| Compound | Symmetry | Functional | Result | expt. |
|---|---|---|---|---|
| Ni2Bi2Sb | P6_3/mmc, #194 | r2SCAN | cell volume per atom 21.7 Å3/atom | - |
| Rb3MgH5 | I4/mcm, #140 | G0W0@r²SCAN | theoretical difference between the direct and fundamental G0W0 band gaps without excitonic effects 0.03 eV | - |
| Ba2ThGeO6 | Fm-3m, #225 | HSE06 | net magnetization 0.00 μ_B/atom | - |
| perovskite BaZrS3 | - | r2SCAN | shear elastic modulus 36 GPa; elastic modulus 94 GPa | Young's modulus = 84.2 GPa (single crystal, nanoindentation) |
| CsBF4 | P6_3mc, #186 | HSE06 | theoretical minimum vertical gap between the valence and conduction bands 9.15 eV; crystal density 3.01 g/cm^3; signed distance to the hull of all other phases (positive above) 41 meV/atom | CsBF4 (barite type, Pnma): density = 3.305 g/cm³ |
| MnRuF6 | P-1, #2 | r2SCAN | net magnetization 0.38 μ_B/atom | - |
| BeGa2S4 | Pnma, #62 | r²SCANh | theoretical minimum vertical gap between the valence and conduction bands 3.07 eV; crystal density 3.42 g/cm^3 | - |
| marcasite-type NiSe2 | - | r2SCAN | formation energy per atom -0.32 eV atom⁻¹ | NiSe2 (Pa-3): formation enthalpy = -108.9 kJ/mol, or -0.3762 eV/atom (298 K, quoted from Gmelin's Handbook of Inorganic Chemistry) |
| CsMnSeS | Immm, #71 | r2SCAN | B_0 14 GPa | - |
| Zr6Co22Al | Fm-3m, #225 | r2SCAN | site magnetic moment (max.) 1.93 μB; volume magnetization μ_0M 0.92 T; abs(P(E_F)) 39 %; energy of the lowest non-ferromagnetic order relative to the ferromagnetic state 119 meV per magnetic atom | - |
| ScHfN2Cl | P3m1, #156 | r²SCAN+rVV10 | crystal density 6.34 g/cm^3; atomisation energy per atom 6.48 eV atom⁻¹ | - |
| Na2ThF6 | P321, #150 | r²SCAN+rVV10 | cell volume per atom 12.8 Å3/atom | - |